Bi2TiWO8 (space group C2) was studied in PET-MAD-S 1.6 (machine-learned potential), where its G_Hill equals 46.77 GPa, its polycrystalline Young's modulus (Hill) equals 123.2 GPa, its Voigt-Reuss-Hill Poisson ratio ν_VRH equals 0.317, its longitudinal wave speed c_L in a polycrystal equals 4.560 km s⁻¹, its isotropic aggregate V_S equals 2.363 km s⁻¹ and its Debye temperature from elastic constants equals 336.2 K.
When Pb (Fm-3m) is measured, the shear modulus is 5.59 GPa (cast), the Young's modulus is 16 GPa (fcc, 298 K), the C11 is 49.5 GPa (single crystal), the C12 is 39 GPa (single crystal, 300 K) and the C44 is 14.9 GPa (single crystal, 298 K, adiabatic). fcc Pb was studied in EAM (force field), where its G_Hill equals 8.52 GPa, its polycrystalline Young's modulus (Hill) equals 24.02 GPa, its single-crystal elastic constant C11 equals 49.52 GPa, its single-crystal elastic constant C12 equals 42.32 GPa and its single-crystal elastic constant C44 equals 14.96 GPa.
Measurements on BaTiO3 (Pm-3m) find a Young's modulus of 120 GPa (cubic, ceramic, above Tc), a C11 of 214 GPa (cubic), a C12 of 140 GPa (cubic) and a C44 of 108 GPa (cubic, single crystal, paraelectric phase). Measurements on BaTiO3 (P4mm) find a shear modulus of 37 GPa (298 K). Measurements on BaTiO3 (tetragonal, P4mm) find a Poisson's ratio of 0.332 (polycrystal, 293 K, isotropic average from single-crystal data). cubic BaTiO3 was studied in SevenNet-l3i5 (machine-learned potential), where its G_Hill equals 98.52 GPa, its polycrystalline Young's modulus (Hill) equals 245.7 GPa, its single-crystal elastic constant C11 equals 272.5 GPa, its single-crystal elastic constant C12 equals 106.6 GPa, its single-crystal elastic constant C44 equals 110.5 GPa and its Voigt-Reuss-Hill Poisson ratio ν_VRH equals 0.247.
Within PET-MAD-S 1.6 (machine-learned potential), Nb6CN2 (space group P312, no. 149) is found to have a G_Hill of 82.26 GPa, a polycrystalline Young's modulus (Hill) of 219.1 GPa, a single-crystal elastic constant C11 of 317.8 GPa, a single-crystal elastic constant C12 of 148.5 GPa, a single-crystal elastic constant C13 of 175.2 GPa and a single-crystal elastic constant C33 of 317.6 GPa.
HgZnS2 (space group P3m1, no. 156) was studied in PBEsol, where its G_Hill equals 22.08 GPa, its polycrystalline Young's modulus (Hill) equals 59.67 GPa, its single-crystal elastic constant C11 equals 91.69 GPa, its single-crystal elastic constant C12 equals 50.95 GPa and its single-crystal elastic constant C13 equals 49.21 GPa.
Within PET-OMat-S (machine-learned potential), Cr3ZrCN3 (space group P3m1, no. 156) is found to have a G_Hill of 151.5 GPa, a polycrystalline Young's modulus (Hill) of 376.8 GPa, a single-crystal elastic constant C11 of 376.4 GPa, a single-crystal elastic constant C12 of 95.41 GPa, a single-crystal elastic constant C13 of 181.3 GPa and a single-crystal elastic constant C33 of 658.6 GPa.
CsKS (space group F-43m, no. 216) was studied in PET-OMAD-S+D3(BJ) (machine-learned potential), where its G_Hill equals 4.13 GPa, its polycrystalline Young's modulus (Hill) equals 11.53 GPa, its single-crystal elastic constant C11 equals 29.00 GPa, its single-crystal elastic constant C12 equals 13.18 GPa and its single-crystal elastic constant C44 equals 2.59 GPa.
In experiments on AlAs (F-43m), the shear modulus is 44 GPa, the Young's modulus is 116 GPa and the Poisson's ratio is 0.27. rock-salt AlAs (space group Fm-3m) was studied in PET-MAD-S 1.6 (machine-learned potential), where its G_Hill equals 50.53 GPa, its polycrystalline Young's modulus (Hill) equals 127.0 GPa, its single-crystal elastic constant C11 equals 173.0 GPa, its single-crystal elastic constant C12 equals 43.81 GPa, its single-crystal elastic constant C44 equals 42.84 GPa and its Voigt-Reuss-Hill Poisson ratio ν_VRH equals 0.256.
Within PET-MAD-S 1.6 (machine-learned potential), Tl2As2TiS6 (space group P-3, no. 147) is found to have a G_Hill of 15.52 GPa, a polycrystalline Young's modulus (Hill) of 39.96 GPa, a single-crystal elastic constant C11 of 82.00 GPa, a single-crystal elastic constant C12 of 36.97 GPa, a single-crystal elastic constant C13 of 13.06 GPa and a single-crystal elastic constant C33 of 32.46 GPa.
NdSe (space group Fm-3m, no. 225) (in the unit cell of NdTe) was studied in MACE-MPA-0 (machine-learned potential), where its G_Hill equals 15.80 GPa, its polycrystalline Young's modulus (Hill) equals 39.93 GPa, its single-crystal elastic constant C11 equals 67.38 GPa, its single-crystal elastic constant C12 equals 8.53 GPa, its single-crystal elastic constant C44 equals 10.14 GPa and its Voigt-Reuss-Hill Poisson ratio ν_VRH equals 0.264.
Within MACE-MPA-0 (machine-learned potential), BaSrGe2O6 (space group P4/mmm, no. 123) is found to have a G_Hill of 108.7 GPa, a polycrystalline Young's modulus (Hill) of 265.3 GPa, a single-crystal elastic constant C11 of 258.1 GPa, a single-crystal elastic constant C12 of 113.0 GPa, a single-crystal elastic constant C13 of 108.2 GPa and a single-crystal elastic constant C33 of 249.8 GPa.
Within MACE-MPA-0+D3(BJ) (machine-learned potential), AlSi2NbO8 (space group I-4m2, no. 119) is found to have a G_Hill of 33.07 GPa, a polycrystalline Young's modulus (Hill) of 94.89 GPa, a single-crystal elastic constant C11 of 308.1 GPa, a single-crystal elastic constant C12 of 243.8 GPa, a single-crystal elastic constant C13 of 166.3 GPa and a single-crystal elastic constant C33 of 415.8 GPa.
In the lab, FePt (P4/mmm) shows a shear modulus of 90.5 GPa (293 K, electromagnetic acoustic resonance), a Young's modulus of 237.2 GPa (293 K, electromagnetic acoustic resonance) and a Poisson's ratio of 0.31 (293 K, electromagnetic acoustic resonance). FePt (space group Pm-3m, no. 221) was studied in EAM (force field) (remark: not the ground state), where its G_Hill equals 66.64 GPa, its polycrystalline Young's modulus (Hill) equals 183.4 GPa, its single-crystal elastic constant C11 equals 291.3 GPa, its single-crystal elastic constant C12 equals 223.3 GPa, its single-crystal elastic constant C44 equals 104.3 GPa and its Voigt-Reuss-Hill Poisson ratio ν_VRH equals 0.376.
Within rigid-ion Morse (force field), Ba2TiZrO6 (space group Fm-3m, no. 225) is found to have a G_Hill of 89.40 GPa, a polycrystalline Young's modulus (Hill) of 228.1 GPa, a single-crystal elastic constant C11 of 263.5 GPa, a single-crystal elastic constant C12 of 122.8 GPa and a single-crystal elastic constant C44 of 105.0 GPa.
Pb2HfTiO6 (space group P4/mmm, no. 123) was studied in SevenNet-l3i5 (machine-learned potential), where its G_Hill equals 83.65 GPa, its polycrystalline Young's modulus (Hill) equals 215.4 GPa, its single-crystal elastic constant C11 equals 281.5 GPa, its single-crystal elastic constant C12 equals 126.9 GPa, its single-crystal elastic constant C13 equals 102.7 GPa and its single-crystal elastic constant C33 equals 295.2 GPa.
HfZr7N8 (space group I4/mmm, no. 139) was studied in PET-OMat-S (machine-learned potential), where its G_Hill equals 129.9 GPa, its polycrystalline Young's modulus (Hill) equals 330.1 GPa, its single-crystal elastic constant C11 equals 489.4 GPa, its single-crystal elastic constant C12 equals 114.8 GPa, its single-crystal elastic constant C13 equals 115.2 GPa and its single-crystal elastic constant C33 equals 489.9 GPa.
Within PET-OMat-S (machine-learned potential), SnTiReTe6 (space group Cm) is found to have a G_Hill of 12.12 GPa, a polycrystalline Young's modulus (Hill) of 30.21 GPa, a Voigt-Reuss-Hill Poisson ratio ν_VRH of 0.246, a longitudinal wave speed c_L in a polycrystal of 2.366 km s⁻¹, an isotropic aggregate V_S of 1.373 km s⁻¹ and a Debye temperature from elastic constants of 142.7 K.
Ga2Al3NAs4 (space group I-4m2, no. 119) was studied in GFN1-xTB (tight binding), where its G_Hill equals 27.65 GPa, its polycrystalline Young's modulus (Hill) equals 72.39 GPa, its single-crystal elastic constant C11 equals 121.1 GPa, its single-crystal elastic constant C12 equals 37.15 GPa, its single-crystal elastic constant C13 equals 48.51 GPa and its single-crystal elastic constant C33 equals 71.53 GPa.
Ge5S2Se3 (space group C2/m, no. 12) was studied in MACE-MPA-0 (machine-learned potential), where its G_Hill equals 32.33 GPa, its polycrystalline Young's modulus (Hill) equals 82.98 GPa, its Voigt-Reuss-Hill Poisson ratio ν_VRH equals 0.283, its longitudinal wave speed c_L in a polycrystal equals 4.589 km s⁻¹, its isotropic aggregate V_S equals 2.523 km s⁻¹ and its Debye temperature from elastic constants equals 300.1 K.
As measured, GaN (P63mc) has a shear modulus of 123 GPa (isotropic average of measured elastic constants), a Young's modulus of 295 GPa (nanoindentation), a C11 of 377 GPa (hexagonal, single crystal), a C12 of 145 GPa (298 K) and a C13 of 106 GPa (single crystal, 300 K). Within LDA, wurtzite GaN (space group P63mc) is found to have a G_Hill of 111.4 GPa, a polycrystalline Young's modulus (Hill) of 281.6 GPa, a single-crystal elastic constant C11 of 360.3 GPa, a single-crystal elastic constant C12 of 135.4 GPa and a single-crystal elastic constant C13 of 98.75 GPa.
CdZnS2 (space group P3m1, no. 156) was studied in Stillinger-Weber (force field), where its G_Hill equals 38.30 GPa, its polycrystalline Young's modulus (Hill) equals 98.94 GPa, its single-crystal elastic constant C11 equals 138.4 GPa, its single-crystal elastic constant C12 equals 52.41 GPa, its single-crystal elastic constant C13 equals 48.93 GPa and its single-crystal elastic constant C33 equals 135.3 GPa.
NaNbO2 (space group P6_3/mmc, no. 194) was studied in PET-OMat-S (machine-learned potential), where its G_Hill equals 88.92 GPa, its polycrystalline Young's modulus (Hill) equals 219.3 GPa, its single-crystal elastic constant C11 equals 343.3 GPa, its single-crystal elastic constant C12 equals 77.38 GPa, its single-crystal elastic constant C13 equals 23.73 GPa and its single-crystal elastic constant C33 equals 306.0 GPa.
InAlCdO4 (space group R3m, no. 160) was studied in SevenNet-0 (machine-learned potential), where its G_Hill equals 34.88 GPa, its polycrystalline Young's modulus (Hill) equals 96.93 GPa, its single-crystal elastic constant C11 equals 191.5 GPa, its single-crystal elastic constant C12 equals 110.0 GPa, its single-crystal elastic constant C13 equals 119.7 GPa and its single-crystal elastic constant C33 equals 246.4 GPa.
Within MACE-MPA-0 (machine-learned potential), Si2CO6 (space group C2) is found to have a G_Hill of 68.36 GPa, a polycrystalline Young's modulus (Hill) of 163.5 GPa, a Voigt-Reuss-Hill Poisson ratio ν_VRH of 0.196, a longitudinal wave speed c_L in a polycrystal of 8.000 km s⁻¹, an isotropic aggregate V_S of 4.919 km s⁻¹ and a Debye temperature from elastic constants of 732.9 K.
PbSrTa2O6 (space group P4/mmm, no. 123) was studied in MACE-MPA-0 (machine-learned potential) (remark: doubtful: the cell is unstable against strain in DFT), where its G_Hill equals 67.57 GPa, its polycrystalline Young's modulus (Hill) equals 180.0 GPa, its single-crystal elastic constant C11 equals 320.0 GPa, its single-crystal elastic constant C12 equals 108.2 GPa, its single-crystal elastic constant C13 equals 107.7 GPa and its single-crystal elastic constant C33 equals 323.4 GPa.
Within PET-OMAD-S (machine-learned potential), W2CrO9 (space group Cmmm) is found to have a G_Hill of 108.5 GPa, a polycrystalline Young's modulus (Hill) of 269.5 GPa, a Voigt-Reuss-Hill Poisson ratio ν_VRH of 0.241, a longitudinal wave speed c_L in a polycrystal of 7.626 km s⁻¹, an isotropic aggregate V_S of 4.452 km s⁻¹ and a Debye temperature from elastic constants of 606.4 K.
Within MACE-MPA-0 (machine-learned potential), CoIrGeSi (space group Pmn2_1, no. 31) is found to have a G_Hill of 78.50 GPa, a polycrystalline Young's modulus (Hill) of 204.6 GPa, a Voigt-Reuss-Hill Poisson ratio ν_VRH of 0.303, a longitudinal wave speed c_L in a polycrystal of 5.160 km s⁻¹, an isotropic aggregate V_S of 2.743 km s⁻¹ and a Debye temperature from elastic constants of 378.6 K.
V2W3N5 (space group P-6m2, no. 187) was studied in PET-MAD-S 1.6 (machine-learned potential), where its G_Hill equals 173.1 GPa, its polycrystalline Young's modulus (Hill) equals 441.8 GPa, its single-crystal elastic constant C11 equals 572.4 GPa, its single-crystal elastic constant C12 equals 199.9 GPa, its single-crystal elastic constant C13 equals 180.1 GPa and its single-crystal elastic constant C33 equals 700.9 GPa.
TaNbC2 (space group Cm) was studied in PET-MAD-S 1.6 (machine-learned potential), where its G_Hill equals 131.3 GPa and its polycrystalline Young's modulus (Hill) equals 331.7 GPa.
Within SevenNet-0 (machine-learned potential), Ti4Fe2CN (space group P-3m1, no. 164) is found to have a G_Hill of 67.54 GPa, a polycrystalline Young's modulus (Hill) of 176.7 GPa, a single-crystal elastic constant C11 of 261.2 GPa, a single-crystal elastic constant C12 of 128.2 GPa, a single-crystal elastic constant C13 of 96.85 GPa and a single-crystal elastic constant C33 of 224.9 GPa.
Mo2Co (space group I4/mcm, no. 140) was studied in SevenNet-0 (machine-learned potential), where its G_Hill equals 37.04 GPa, its polycrystalline Young's modulus (Hill) equals 105.5 GPa, its single-crystal elastic constant C11 equals 308.8 GPa, its single-crystal elastic constant C12 equals 230.8 GPa, its single-crystal elastic constant C13 equals 186.6 GPa and its single-crystal elastic constant C33 equals 267.0 GPa.
MgZnPI (space group P3m1, no. 156) was studied in SevenNet-0 (machine-learned potential), where its G_Hill equals 8.23 GPa, its polycrystalline Young's modulus (Hill) equals 22.65 GPa, its single-crystal elastic constant C11 equals 52.78 GPa, its single-crystal elastic constant C12 equals 32.33 GPa, its single-crystal elastic constant C13 equals 15.85 GPa and its single-crystal elastic constant C33 equals 44.45 GPa.